{"compound": "CsCl-type BeCu (110) surface", "system": "t_film = 15.1 Å", "method": "r2SCAN", "N(E) within ~0.2 eV of EF [states/eV per atom]": 0.282}
{"compound": "Ti4In3", "space_group": "P63/m", "system": "(10-11) surface, 7.8 Å film", "method": "HSE06", "calculated E_gap [eV]": 0.00}
{"compound": "Te₄TiZr", "space_group": "P2/m, no. 10", "method": "r2SCAN", "N(E) within ~0.4 eV of EF [states/eV per atom]": 0.390}
{"compound": "AcPtI", "system": "neutral Pt vacancy in a sheet, 24-atom cell", "method": "PBEsol", "E_vac − E_CBM [eV]": 4.27}
{"compound": "Ag₂CaGeSn", "space_group": "Cmcm, no. 63", "method": "PET-OMat-S (machine-learned potential)", "shear modulus (VRH average) [GPa]": 16.01, "aggregate Young's modulus Y (VRH) [GPa]": 43.81, "Γ-point frequency of the computational cell's topmost phonon branch [cm-1]": 214.3, "ΔE_mix vs. I4/mmm CaAg₂Ge₂ and I4/mmm CaAg₂Sn₂ [meV/atom]": 12.14, "νH": 0.368, "longitudinal sound velocity vl (polycrystalline) [km s⁻¹]": 3.463}
{"compound": "In₄La₂MgZn₃", "space_group": "P4̄m2, no. 115", "system": "neutral vacancy on the In sublattice (site 1 of 3), 30 atoms per supercell, pure elements as reference", "method": "r²SCAN+D3(BJ)-ATM", "defect formation energy [eV]": 1.68}
{"compound": "Ba₂In₂O₅", "space_group": "C2/c, no. 15", "system": "neutral vacancy on the In sublattice, periodic cell with 36 atoms", "lab value": "Ba2In2O5 (Ima2): optical gap 2.94 eV (at an unstated temperature, by diffuse reflectance spectroscopy, on a polycrystal)", "method": "HSE06", "calculated largest spacing between adjacent energy levels near the Fermi level [eV]": 1.610, "calculated HOMO-LUMO gap [eV]": 1.610, "total spin moment ms of the cell [μB]": 3, "maximum site-projected spin moment [μB]": 0.668}
{"compound": "TaCo3", "space_group": "I4/mmm", "lab value": "TaCo3 (Pm-3m): volume 12.36 Å³/atom (diffraction)", "method": "PBEsol", "V/N [Å³ per atom]": 11.8}
{"compound": "Co₂Fe₅", "space_group": "R3̄m, no. 166", "method": "EAM (force field)", "lowest ω_opt(Γ) (< 0 if imaginary) [cm-1]": 152.5}
{"compound": "LaPd₆Te₂", "space_group": "I4mm, no. 107", "method": "HSE06", "remark": "doubtful: it includes the strain energy of another functional's geometry", "formation energy from the elements [eV atom⁻¹]": -0.72}
{"compound": "PtFeO2", "space_group": "R-3m", "system": "(11-20) surface, 8.3 Å film", "method": "WC", "electron work function [eV]": 4.45}
{"compound": "HfIrPdSc (110) surface", "space_group": "F4̄3m, no. 216", "system": "t_film = 6.9 Å", "method": "HSE06", "electron work function [eV]": 3.96}
{"compound": "CaMnCl6", "system": "neutral Ca vacancy in a sheet, 32-atom cell", "method": "PBEsol", "out-of-plane distance between the outermost atoms [Å]": 2.756, "average nearest-neighbor outward relaxation at the defect site [Å]": -0.148, "maximum host-atom displacement Δr_max [Å]": 0.207}
{"compound": "Sc4CoCu3", "space_group": "P4/mmm", "system": "(110) surface, 8.9 Å film", "method": "HISS", "calculated E_gap [eV]": 0.00}
{"compound": "SbTeCl", "space_group": "P3m1", "system": "sheet, 2 layers", "method": "LDA+SOC", "remark": "doubtful", "E_vac − E_VBM [eV]": 6.80}
{"compound": "HgMg₂Te₃", "space_group": "Cc, no. 9", "system": "substitutional Ag impurity at the Mg site (site 1 of 2), 8.33% Ag doping", "method": "HSE06", "calculated largest spacing between adjacent energy levels near the Fermi level [eV]": 1.779, "calculated HOMO-LUMO gap [eV]": 0.000}
{"compound": "AgPd₂Sr₂", "space_group": "P4/mbm, no. 127", "system": "substitutional Zn impurity at the Pd site, substitution level 1/12", "method": "PBEsol", "N(E) within ~0.4 eV of EF [states/eV per atom]": 0.442}
{"compound": "SnNi3S2Se2", "space_group": "C2", "system": "neutral S vacancy, 32-atom cell", "method": "vdW-DF", "N(E) within ~0.4 eV of EF [states/eV per atom]": 0.837}
{"compound": "TaMo6", "space_group": "R-3", "system": "Nb substituting for Ta, 1 in 5", "method": "r²SCAN+rVV10+SOC", "remark": "doubtful: it includes the strain energy of another functional's geometry", "ΔE_sub [eV]": 0.11}
{"compound": "Al₅CdGa₅O₁₆", "space_group": "Cm, no. 8", "system": "neutral vacancy on the Ga sublattice (site 1 of 4), periodic cell with 27 atoms", "method": "TASK", "total spin moment ms of the cell [μB]": 2.993, "maximum site-projected spin moment [μB]": 0.544}
{"compound": "CsBC2F8", "space_group": "P21/m", "system": "Br substituting for F (site 2 of 5), 1 in 16", "method": "HSE06", "calculated largest spacing between adjacent energy levels near the Fermi level [eV]": 6.802, "calculated HOMO-LUMO gap [eV]": 6.802}
{"compound": "Cu₂Ni₃ (101̄1) surface", "space_group": "R3̄m, no. 166", "system": "t_film = 4.3 Å", "method": "optB88-vdW", "net magnetic moment μ [μB/atom]": 0.38}
{"compound": "AgGa₂Se₄", "space_group": "P4̄2m, no. 111", "system": "substitutional Cd impurity at the Ag site, substitution level 1/4", "method": "PBEsol", "ΔE_sub [eV]": -1.15}
{"compound": "cubic perovskite BaMoO3", "space_group": "Pm-3m", "system": "Se substituting for Mo, 1 in 8", "method": "r2SCAN", "N(E) within ~0.4 eV of EF [states/eV per atom]": 0.365}